{"compound": "La3CuZrS7", "space_group": "P63", "system": "-1.2% biaxial strain in the (10-10) plane", "method": "HSE06", "c lattice constant [Å]": 6.590, "crystal density [g/cm³]": 4.651, "nearest-neighbor distance averaged over all atoms [Å]": 2.461, "minimum distance from Zr to its nearest neighbors [Å]": 2.391, "longest Zr–neighbour distance in the first coordination sphere [Å]": 2.445, "out-of-plane strain normal to (10-10) [%]": 1.216}
{"compound": "trigonal KPdAu3C6N6", "space_group": "P312", "method": "r²SCAN", "remark": "doubtful", "c lattice constant [Å]": 8.048}
{"compound": "rhombohedral Bi", "space_group": "R-3m", "system": "-1% biaxial strain in the (10-10) plane", "method": "r²SCAN", "c lattice constant [Å]": 12.24, "crystal density [g/cm³]": 9.574, "nearest-neighbor distance averaged over all atoms [Å]": 3.065, "minimum distance from Bi to its nearest neighbors [Å]": 3.065, "longest Bi–neighbour distance in the first coordination sphere [Å]": 3.602, "out-of-plane strain normal to (10-10) [%]": 0.802, "measured": "unstrained Bi (arsenic structure, R-3m): density 9.75 g/cm³; unstrained Bi (rhombohedral, R-3m): a = 4.546, c = 11.862 Å (298 K, hexagonal axes)"}
{"compound": "tetragonal CaRhCoP2", "space_group": "I-4m2", "system": "+0.75% biaxial strain parallel to (100)", "method": "PBEsol", "c lattice constant [Å]": 9.621, "crystal density [g/cm³]": 5.993, "nearest-neighbor distance averaged over all atoms [Å]": 2.438, "minimum distance from Ca to its nearest neighbors [Å]": 2.992, "longest Ca–neighbour distance in the first coordination sphere [Å]": 3.105, "out-of-plane strain normal to (100) [%]": -0.483}
{"compound": "wurtzite InP", "space_group": "P63mc", "system": "-2.4% biaxial strain in the (10-10) plane", "method": "HSE06", "c lattice constant [Å]": 6.668, "crystal density [g/cm³]": 4.863, "nearest-neighbor distance averaged over all atoms [Å]": 2.524, "minimum distance from P to its nearest neighbors [Å]": 2.524, "longest P–neighbour distance in the first coordination sphere [Å]": 2.543, "out-of-plane strain normal to (10-10) [%]": 1.822, "measured": "InP (P63mc): a = 4.142, c = 6.801 Å (nanostructure, X-ray diffraction); unstrained InP (zincblende, F-43m): density 4810 kg/m³ (298 K)"}
{"compound": "SnIn2Se4", "space_group": "R-3m", "method": "r²SCAN+rVV10", "remark": "doubtful: two programs disagree under rev-vdW-DF2", "c lattice constant [Å]": 38.73}
{"compound": "rhombohedral Ag5PdAl9", "space_group": "R3", "system": "+2.4% biaxial strain parallel to (10-10)", "method": "r²SCAN", "c lattice constant [Å]": 16.28, "crystal density [g/cm³]": 5.546, "nearest-neighbor distance averaged over all atoms [Å]": 2.591, "minimum distance from Ag to its nearest neighbors [Å]": 2.591, "longest Ag–neighbour distance in the first coordination sphere [Å]": 3.268, "out-of-plane strain normal to (10-10) [%]": -2.135}
{"compound": "hexagonal Mo4AlGeC2", "space_group": "P-6m2", "system": "-2.4% biaxial strain parallel to (10-10)", "method": "r²SCAN", "c lattice constant [Å]": 12.68, "crystal density [g/cm³]": 8.148, "nearest-neighbor distance averaged over all atoms [Å]": 2.242, "minimum distance from Mo to its nearest neighbors [Å]": 2.088, "longest Mo–neighbour distance in the first coordination sphere [Å]": 2.147, "out-of-plane strain normal to (10-10) [%]": 2.229}
{"compound": "rhombohedral AgI3", "space_group": "R-3m", "system": "under 6 GPa pressure", "method": "r²SCAN", "remark": "doubtful", "c lattice constant [Å]": 27.25}
{"compound": "AlBSb2", "space_group": "R3m", "system": "+2.25% biaxial strain in the (10-10) plane", "method": "r²SCAN", "c lattice constant [Å]": 41.32, "crystal density [g/cm³]": 4.763, "nearest-neighbor distance averaged over all atoms [Å]": 2.434, "minimum distance from Sb to its nearest neighbors [Å]": 2.310, "longest Sb–neighbour distance in the first coordination sphere [Å]": 2.739, "out-of-plane strain normal to (10-10) [%]": -1.125}
{"compound": "T′-phase La2CuO4", "system": "-0.8% biaxial strain parallel to (100)", "method": "r²SCAN", "c lattice constant [Å]": 12.49, "crystal density [g/cm³]": 6.765, "nearest-neighbor distance averaged over all atoms [Å]": 2.203, "minimum distance from O to its nearest neighbors [Å]": 1.980, "longest O–neighbour distance in the first coordination sphere [Å]": 2.370, "out-of-plane strain normal to (100) [%]": 0.726, "measured": "unstrained La2CuO4 (Cmce): density 7.03 g/cm³ (single crystal, annealed in N2); unstrained La2CuO4 (tetragonal K2NiF4 type, I4/mmm): a = 3.778, c = 13.093 Å"}
{"compound": "V2MoO8", "space_group": "Cmm2", "method": "r²SCAN", "remark": "doubtful", "c lattice constant [Å]": 4.074, "minimum distance from Mo to its nearest neighbors [Å]": 1.701, "measured": "a = 3.62, b = 19.4, c = 4.13 Å (diffraction, on the paper's own axes)"}
{"compound": "tetragonal NbRu2Al", "space_group": "P4/mmm", "system": "-1.5% biaxial strain parallel to (100)", "method": "r²SCAN", "c lattice constant [Å]": 5.980, "crystal density [g/cm³]": 9.335, "nearest-neighbor distance averaged over all atoms [Å]": 2.640, "minimum distance from Al to its nearest neighbors [Å]": 2.630, "longest Al–neighbour distance in the first coordination sphere [Å]": 2.630, "out-of-plane strain normal to (100) [%]": 1.154}
{"compound": "hexagonal Ba2Cu2PAs", "space_group": "P-6m2", "system": "+1.5% biaxial strain parallel to (10-10)", "method": "r²SCAN", "c lattice constant [Å]": 9.355, "crystal density [g/cm³]": 5.675, "nearest-neighbor distance averaged over all atoms [Å]": 2.747, "minimum distance from P to its nearest neighbors [Å]": 2.429, "longest P–neighbour distance in the first coordination sphere [Å]": 2.494, "out-of-plane strain normal to (10-10) [%]": -0.859}
{"compound": "FeAgO4", "space_group": "I-4", "system": "+1.6% biaxial strain in the (100) plane", "method": "r²SCAN", "c lattice constant [Å]": 4.612, "crystal density [g/cm³]": 4.364, "nearest-neighbor distance averaged over all atoms [Å]": 1.716}
{"compound": "rhombohedral Hf3Ru4Zn", "space_group": "R-3m", "method": "PBEsol", "remark": "doubtful", "c lattice constant [Å]": 21.68}
{"compound": "trigonal Mo2Ge", "space_group": "P-31m", "method": "r²SCAN", "remark": "doubtful", "c lattice constant [Å]": 5.720}
{"compound": "tetragonal ZrNbPd12Sb2", "space_group": "I4/mmm", "system": "ε_[100] = +1.6%, uniaxial", "method": "r²SCAN", "c lattice constant [Å]": 7.885, "crystal density [g/cm³]": 11.04, "nearest-neighbor distance averaged over all atoms [Å]": 2.777, "minimum distance from Zr to its nearest neighbors [Å]": 2.796, "longest Zr–neighbour distance in the first coordination sphere [Å]": 2.862, "average transverse strain [%]": -0.579}
{"compound": "stannite Cu2HgSiTe4", "space_group": "I-42m", "system": "-1% uniaxial strain along [100]", "method": "HSE06", "c lattice constant [Å]": 11.97, "crystal density [g/cm³]": 6.392, "nearest-neighbor distance averaged over all atoms [Å]": 2.589, "minimum distance from Cu to its nearest neighbors [Å]": 2.589, "longest Cu–neighbour distance in the first coordination sphere [Å]": 2.590, "average transverse strain [%]": 0.379, "measured": "unstrained Cu2HgSiTe4 (stannite, I-42m): a = 6.092, c = 11.831 Å (300 K); unstrained Cu2HgSiTe4 (tetragonal, I-42m): density 6.5416 g/cm³ (calculated from X-ray cell)"}
{"compound": "tetragonal Ti2Co3Ni2Al3", "space_group": "P4mm", "system": "ε_[100] = +4.5%, uniaxial", "method": "PBEsol", "c lattice constant [Å]": 14.57, "crystal density [g/cm³]": 6.465, "nearest-neighbor distance averaged over all atoms [Å]": 2.490, "minimum distance from Ni to its nearest neighbors [Å]": 2.481, "longest Ni–neighbour distance in the first coordination sphere [Å]": 2.962, "average transverse strain [%]": -1.714}
{"compound": "tetragonal CdZr2Mo", "space_group": "P4/mmm", "method": "r²SCAN", "remark": "doubtful", "c lattice constant [Å]": 6.883}
{"compound": "tetragonal CO2", "space_group": "P42/mnm", "system": "under 1 GPa pressure", "method": "r²SCAN+rVV10", "c lattice constant [Å]": 4.552, "crystal density [g/cm³]": 1.942, "nearest-neighbor distance averaged over all atoms [Å]": 1.160, "minimum distance from C to its nearest neighbors [Å]": 1.160, "longest C–neighbour distance in the first coordination sphere [Å]": 1.160, "measured": "CO2 (dry ice, Pa-3) at ambient pressure: density 1560 kg/m³"}
{"compound": "2H delafossite YCuO2", "system": "+2.4% biaxial strain parallel to (10-10)", "method": "r²SCAN", "c lattice constant [Å]": 11.64, "crystal density [g/cm³]": 4.856, "nearest-neighbor distance averaged over all atoms [Å]": 1.954, "minimum distance from Cu to its nearest neighbors [Å]": 1.845, "longest Cu–neighbour distance in the first coordination sphere [Å]": 1.845, "out-of-plane strain normal to (10-10) [%]": -1.988, "measured": "unstrained YCuO2 (P63/mmc): a = 3.522, c = 11.42 Å (powder)"}
{"compound": "chalcopyrite MgSiP2", "space_group": "I-42d", "system": "+1% uniaxial strain along [100]", "method": "HSE06", "c lattice constant [Å]": 10.09, "crystal density [g/cm³]": 2.285, "nearest-neighbor distance averaged over all atoms [Å]": 2.322, "minimum distance from P to its nearest neighbors [Å]": 2.247, "longest P–neighbour distance in the first coordination sphere [Å]": 2.249, "average transverse strain [%]": -0.379, "measured": "unstrained MgSiP2 (I-42d): a = 5.72, c = 10.11 Å; unstrained MgSiP2 (chalcopyrite, I-42d): density 2.296 g/cm³ (X-ray)"}
{"compound": "tetragonal MoCuAl2", "space_group": "P4/mmm", "system": "+2.4% biaxial strain parallel to (100)", "method": "r²SCAN", "c lattice constant [Å]": 3.590, "crystal density [g/cm³]": 6.277, "nearest-neighbor distance averaged over all atoms [Å]": 2.634, "minimum distance from Mo to its nearest neighbors [Å]": 2.634, "longest Mo–neighbour distance in the first coordination sphere [Å]": 2.807, "out-of-plane strain normal to (100) [%]": -3.181}
{"compound": "tetragonal BaSr2Ti3O9", "space_group": "P4/mmm", "system": "+0.5% biaxial strain parallel to (100)", "method": "r²SCAN", "c lattice constant [Å]": 11.88, "crystal density [g/cm³]": 5.387, "nearest-neighbor distance averaged over all atoms [Å]": 2.128, "minimum distance from Sr to its nearest neighbors [Å]": 2.752, "longest Sr–neighbour distance in the first coordination sphere [Å]": 2.790, "out-of-plane strain normal to (100) [%]": -0.322}
{"compound": "tetragonal Nb3Si2", "space_group": "P4/mbm", "system": "-1.6% biaxial strain parallel to (100)", "method": "r²SCAN", "c lattice constant [Å]": 3.447, "crystal density [g/cm³]": 7.156, "nearest-neighbor distance averaged over all atoms [Å]": 2.522, "minimum distance from Nb to its nearest neighbors [Å]": 2.576, "longest Nb–neighbour distance in the first coordination sphere [Å]": 2.671, "out-of-plane strain normal to (100) [%]": 1.291}
{"compound": "tetragonal Hf3TaCu4", "space_group": "P4/mmm", "method": "PBEsol", "remark": "doubtful", "c lattice constant [Å]": 12.53}
{"compound": "trigonal KLiMnCl6", "space_group": "P312", "method": "r²SCAN", "remark": "doubtful", "c lattice constant [Å]": 6.863}
{"compound": "hexagonal CsYS2", "space_group": "P63/mmc", "method": "PBEsol", "remark": "doubtful", "c lattice constant [Å]": 15.82}
{"compound": "tetragonal Fe4CoNi3", "space_group": "P4mm", "system": "+3% biaxial strain parallel to (100)", "method": "PBEsol", "c lattice constant [Å]": 14.94, "crystal density [g/cm³]": 8.464, "nearest-neighbor distance averaged over all atoms [Å]": 2.399, "minimum distance from Co to its nearest neighbors [Å]": 2.399, "longest Co–neighbour distance in the first coordination sphere [Å]": 2.562, "out-of-plane strain normal to (100) [%]": -1.542}
{"compound": "Si7Ge2Sn5", "space_group": "R3m", "system": "-0.8% biaxial strain in the (10-10) plane", "method": "r²SCAN", "c lattice constant [Å]": 70.78, "crystal density [g/cm³]": 4.407, "nearest-neighbor distance averaged over all atoms [Å]": 2.467, "minimum distance from Sn to its nearest neighbors [Å]": 2.557, "longest Sn–neighbour distance in the first coordination sphere [Å]": 2.807, "out-of-plane strain normal to (10-10) [%]": 0.488}